HSE12s gives SnTe [P63/mmc] a computed E_g of 0.00 eV. Measurements on SnTe (rock salt, Fm-3m) find a band gap of 0.18 eV.
DFT-PBEsol predicts that orthorhombic RbZnAuTe2 [Cmme] (+2.4% (010) biaxial strain) has a total energy per atom referenced to zero strain of 3.325 meV per atom and a half-trace of the in-plane stress tensor (compression negative) of 0.700 GPa.
DFT-PBEsol predicts that orthorhombic BAl3N2As2 [Cmm2] has an average DOS within approximately ±0.2 eV of the Fermi level of 0.236 states/eV per atom.
DFT-r2SCAN gives CaIn5O8 [F-43m] a lattice constant a of 9.297 angstrom, a ρ of 6.135 g/cm3, a mean distance to the closest neighbouring atom of 2.192 angstrom, a d_min(O–first shell) of 2.188 angstrom and a longest O–neighbour distance in the first coordination sphere of 2.242 angstrom.
SevenNet-l3i5 (machine-learned potential) gives LiSbF6 [Fm-3m] (remark: without LO-TO splitting) a highest-frequency Γ mode without LO–TO splitting of 627 cm^-1.
GAM predicts that L21 TiFe2Al (remark: doubtful) has a V/N of 13.5 Å^3/atom.
RPA@r²SCAN predicts that rhombohedral NiCu5 [R32] has a formation energy per atom of 0.00 eV/atom.
MACE-MPA-0 (machine-learned potential) predicts that monoclinic Sr5N2Se2 [C2/m] has a VRH shear modulus G of 22.49 GPa, a polycrystalline Young's modulus (Hill) of 57.60 GPa, a Poisson's ratio (Voigt–Reuss–Hill average) of 0.280, a longitudinal wave speed c_L in a polycrystal of 4.173 km/s, a polycrystalline transverse sound velocity of 2.306 km/s and a Debye temperature from elastic constants of 254.3 K.
MS2 predicts that paraelectric BaAl2O4 (under uniaxial strain of +2.4% in the [0001] direction) has an electron effective mass of 0.44 m0.
DFT (LDA) gives YRu3AlSn [P6/mmm] a V/N of 17.5 Å^3/atom.
DFT (LDA) predicts that C28H14Br2N4 [P-1] (remark: doubtful: it includes the strain energy of another functional's geometry) has a formation energy per atom of 0.04 eV/atom.
DFT-HSE06 gives VRh2 [I4/mmm] (on the lattice of CrRh2) a computed E_g of 0.00 eV.
HSE06+BSE predicts that monoclinic YLuH2O2S2 [Pm] has a R(589 nm) of 15.85 % and a real refractive index (589 nm) of 2.323.
MACE-MPA-0 (machine-learned potential) gives rhombohedral CdSn3Se4 [R-3m] a V/N of 26.7 Å^3/atom.
PET-MAD-S 1.6 (machine-learned potential) predicts that orthorhombic Zr4IrZn3 [Pmmm] (remark: doubtful: it relaxed to a cell whose proportions differ from the given one's by over 8%) has a V/N of 18.1 Å^3/atom.
DFT-PBEsol predicts that trigonal Eu2ZnH6 [P-3m1] has an elastic tensor component C13 of 34.08 GPa, an elastic tensor component C33 of 119.3 GPa, an elastic tensor component C44 of 46.97 GPa, a maximum site-projected spin moment of 6.662 μB, a Poisson's ratio (Voigt–Reuss–Hill average) of 0.201 and a longitudinal wave speed c_L in a polycrystal of 4.320 km/s.